First-principles data

With GGA-PBEsol, we obtain for CuZr in Pm-3m (+1% uniaxial strain along [110]) a cell volume per atom of 16.8 Å³ per atom.

Calculations on SrBaSi4 in P2/m, monoclinic (-0.75% biaxial strain in the (010) plane) with PET-MAD-S 1.6 (machine-learned potential) yield a cell volume per atom of 24.3 Å³ per atom.

With PBE+rVV10L, we obtain for Mo2NbW2C5 in R-3m (at 10 GPa) a cell volume per atom of 10.3 Å³ per atom.

Calculations on SnHfLaNaO6 in I-4, tetragonal (+0.8% uniaxial strain along [110]) with r2SCAN meta-GGA yield a cell volume per atom of 13.1 Å³ per atom.

With MACE-MPA-0 (machine-learned potential), we obtain for Ga2SbAs in P-4m2, tetragonal a cell volume per atom of 26.7 Å³ per atom.

Calculations on TiHf3N2 in Amm2, orthorhombic (+2.4% uniaxial strain along [001]) with GGA-PBE yield a cell volume per atom of 14.9 Å³ per atom.

With GGA-PBEsol, we obtain for NbZrSiGe in Pmm2, orthorhombic a cell volume per atom of 17.0 Å³ per atom.

With MACE-MPA-0 (machine-learned potential), we obtain for NaCl-type ErS (+1.2% uniaxial strain along [001]) (remark: not the ground state) a cell volume per atom of 20.6 Å³ per atom. In experiments on unstrained ErS (Fm-3m), the volume is 20.15 Å³/atom (diffraction).

With GGA-PBE, we obtain for GaIn2P3 in P3m1, trigonal a cell volume per atom of 24.5 Å³ per atom.

With GGA-PBE, we obtain for AgPd3 in I4/mmm, tetragonal a cell volume per atom of 16.0 Å³ per atom.

Calculations on Co3TaHf6C8 in P6/mmm, hexagonal with GGA-PBE yield a cell volume per atom of 10.9 Å³ per atom.

With GGA-PBEsol, we obtain for alpha-InCuSe2 (-1.5% biaxial strain in the (001) plane) a cell volume per atom of 23.8 Å³ per atom. In experiments on unstrained InCuSe2 (I-42d), the volume is 24.24 Å³/atom (diffraction).